Calculated properties

We ran r2SCAN+D4 on C10H24Cu2N4O8 (#2) (at 2 GPa) (remark: not the ground state) and found that its largest spin moment on one atom is 0.641 μB.

We ran GGA-PBEsol on VMgO3 (#63) and found that its largest spin moment on one atom is 0.992 μB.

When MnZrO4 (#14) (at 6 GPa) is calculated with LAK, the largest spin moment on one atom is 2.831 μB.

We ran r²SCAN on Sr2UMnO6 (Fm-3m) and found that its largest spin moment on one atom is 3.293 μB.

We ran HSE on Mn6S4SeTe (Cm) (remark: not the ground state) and found that its largest spin moment on one atom is 4.596 μB.

We ran HSE on MnCO3 (P2/c) (spins parallel) and found that its largest spin moment on one atom is 4.612 μB. In experiments on MnCO3 (calcite, R-3c), the ordered moment is 5 μB (for Mn).

When Ca2V2S3O3 (Fmm2) is calculated with r²SCAN (remark: not the ground state; doubtful: it relaxed to a cell whose proportions differ from the given one's by over 8%), the largest spin moment on one atom is 0.691 μB.

When C10H14FeN4O12 (#2) (at 4 GPa) is calculated with B1WC, the largest spin moment on one atom is 3.701 μB.

When LiCrO2 (C2/m) is calculated with GGA-PBEsol, the largest spin moment on one atom is 2.606 μB. As measured, LiCrO2 (R-3m) has an ordered moment of 2.68 μB (for Cr, give or take 0.13).

When gadolinium disulfide (GdS2) (#14) is calculated with r²SCAN, the largest spin moment on one atom is 6.762 μB.

We ran HSE on NiVO4 (C2/m) (-1.5% uniaxial strain along [010]) and found that its largest spin moment on one atom is 0.921 μB.

We ran rSCAN on Na2CuF4 (P21/c) (+2.4% biaxial strain in the (010) plane) and found that its largest spin moment on one atom is 0.758 μB.

We ran r2SCAN+D3(BJ) on V2WS2Se4 (#156) ([11-20], [1-100] shear strain component = +1.5%) and found that its largest spin moment on one atom is 1.089 μB, its energy relative to the unstrained cell is 0.872 meV/atom and its shear stress is 0.919 GPa.

When MnPd5Bi (P4/mmm) (spins parallel) is calculated with GGA-PBEsol, the largest spin moment on one atom is 3.867 μB, the density of states within about 0.4 eV of the Fermi level is 0.480 states/eV per atom and the spin polarisation near the Fermi level is 22.97 %.

When VTiZr2S8 (#164) is calculated with rev-vdW-DF2, the largest spin moment on one atom is 1.110 μB.

We ran HSE on VPbF6 (#148) and found that its largest spin moment on one atom is 0.966 μB.